{"compound": "alpha-silver gallium oxide", "space_group": "R-3m, rhombohedral", "method": "vdW-DF2", "isotropic shear modulus [GPa]": 43.3, "Young's modulus (isotropic average) [GPa]": 116, "Poisson's ratio (polycrystalline average)": 0.336, "second-order elastic constant C11 [GPa]": 192, "second-order elastic constant C12 [GPa]": 74.1, "second-order elastic constant C13 [GPa]": 52.9}
{"compound": "YAG (Y3Al5O12)", "space_group": "Ia-3d", "method": "PBEsol", "isotropic shear modulus [GPa]": 106, "Young's modulus (isotropic average) [GPa]": 266, "Poisson's ratio (polycrystalline average)": 0.254, "second-order elastic constant C11 [GPa]": 320, "second-order elastic constant C12 [GPa]": 111, "second-order elastic constant C13 [GPa]": 111, "measured": "shear modulus 115.7 GPa (ceramic), Young's modulus 280 GPa (garnet, 300 K), Poisson's ratio 0.25 (single crystal, 295 K, from measured single-crystal elastic constants), C11 333.2 GPa (garnet, single crystal, 298 K), C12 113 GPa (cubic)"}
{"compound": "V6O13 (hexavanadium tridecaoxide)", "space_group": "C2/m, monoclinic", "method": "revPBE+D3", "isotropic shear modulus [GPa]": 65.9, "Young's modulus (isotropic average) [GPa]": 175, "Poisson's ratio (polycrystalline average)": 0.328, "second-order elastic constant C11 [GPa]": 281, "second-order elastic constant C12 [GPa]": 164, "second-order elastic constant C13 [GPa]": 92.6}
{"compound": "NiO (nickel oxide)", "space_group": "Fm-3m, cubic", "method": "revPBE", "isotropic shear modulus [GPa]": 72.2, "Young's modulus (isotropic average) [GPa]": 191, "Poisson's ratio (polycrystalline average)": 0.322, "second-order elastic constant C11 [GPa]": 310, "second-order elastic constant C12 [GPa]": 113, "second-order elastic constant C13 [GPa]": 113, "measured": "shear modulus 90.8 GPa (at 298 K, from the elastic constants), Young's modulus 231.9 GPa (single crystal, 298 K), Poisson's ratio 0.28 (single crystal, 298 K), C11 344.6 GPa (bunsenite, single crystal, 298 K), C12 125 GPa (NaCl-type, 296 K)"}
{"compound": "CeRu2Si2", "space_group": "I4/mmm, tetragonal", "method": "LDA", "isotropic shear modulus [GPa]": 78.9, "Young's modulus (isotropic average) [GPa]": 205, "Poisson's ratio (polycrystalline average)": 0.299, "second-order elastic constant C11 [GPa]": 268, "second-order elastic constant C12 [GPa]": 170, "second-order elastic constant C13 [GPa]": 104, "measured": "C11 214.5 GPa (tetragonal ThCr2Si2-type, 300 K, elastic constants reported in earlier work), C12 67 GPa (tetragonal ThCr2Si2-type, 300 K, elastic constants reported in earlier work), C13 80.6 GPa (tetragonal ThCr2Si2-type, 300 K, elastic constants reported in earlier work)"}
{"compound": "scheelite-type lead tungstate", "space_group": "I41/a, tetragonal", "method": "BLYP", "isotropic shear modulus [GPa]": 21.1, "Young's modulus (isotropic average) [GPa]": 56.8, "Poisson's ratio (polycrystalline average)": 0.343, "second-order elastic constant C11 [GPa]": 91.5, "second-order elastic constant C12 [GPa]": 52.4, "second-order elastic constant C13 [GPa]": 45.0}
{"compound": "rock-salt PbTe", "space_group": "Fm-3m", "method": "optB88-vdW", "isotropic shear modulus [GPa]": 24.7, "Young's modulus (isotropic average) [GPa]": 61.7, "Poisson's ratio (polycrystalline average)": 0.248, "second-order elastic constant C11 [GPa]": 113, "second-order elastic constant C12 [GPa]": 4.9, "second-order elastic constant C13 [GPa]": 4.9, "measured": "shear modulus 21.1 GPa (300 K, from measured sound speeds, ultrasonic pulse-echo), Young's modulus 58 GPa, Poisson's ratio 0.26, C11 107.95 GPa (altaite, 298 K), C12 7.64 GPa (altaite, 298 K)"}
{"compound": "CoBr2 (cobalt(II) bromide)", "space_group": "P-3m1, trigonal", "method": "rev-vdW-DF2", "isotropic shear modulus [GPa]": 11.0, "Young's modulus (isotropic average) [GPa]": 28.6, "Poisson's ratio (polycrystalline average)": 0.305, "second-order elastic constant C11 [GPa]": 57.8, "second-order elastic constant C12 [GPa]": 29.2, "second-order elastic constant C13 [GPa]": 10.0}